Simulation summary

According to DFT-r2SCAN, TlAsTe2 (#9) has an electronic contribution to the dielectric constant of 12.56, a lowest zone-center optical phonon frequency of 23 cm^-1 and a highest Γ-point phonon frequency including LO–TO splitting of 217 cm^-1.
At the DFT-r2SCAN level, PbAgCl3 (#161) shows an electronic contribution to the dielectric constant of 4.11.
At the DFT-r2SCAN level, La3NS3 (#62) shows a magnetic moment per atom of 0.00 μB per atom.
According to DFT-HSE06, TaBiO4 (#15) has a theoretical bandgap energy of 4.25 eV. When TaBiO4 (P-1) is measured, the band gap is 2.77 eV (powder, UV-visible diffuse reflectance).